Simulation summary

CdSbAs (R3m) by PET-OMat-S (machine-learned potential) -> V/N 26.6 Å³ per atom
orthorhombic SrAl (Cmcm, orthorhombic) by r²SCAN -> V/N 33.9 Å³ per atom
orthorhombic Sr₂YScPt₄Zn₂ (C222, orthorhombic) by HSE -> V/N 22.3 Å³ per atom
Hf3TiO8 (P-43m) by TM -> V/N 10.7 Å³ per atom
Co8AgPd (C2/m) by GGA-PBEsol -> V/N 11.6 Å³ per atom
white tin (tin), +1.5% uniaxial deformation along [100] by SevenNet-l3i5 (machine-learned potential) -> V/N 28.5 Å³ per atom [experiment: unstrained Sn (I41/amd): volume 27.06 Å³/atom (298 K, diffraction)]
MgZn4Te5 (I-4) by DFT-LDA -> V/N 28.4 Å³ per atom
orthorhombic Y₂Sc₂InN₅ (Immm, orthorhombic) by GGA-PBEsol -> V/N 12.8 Å³ per atom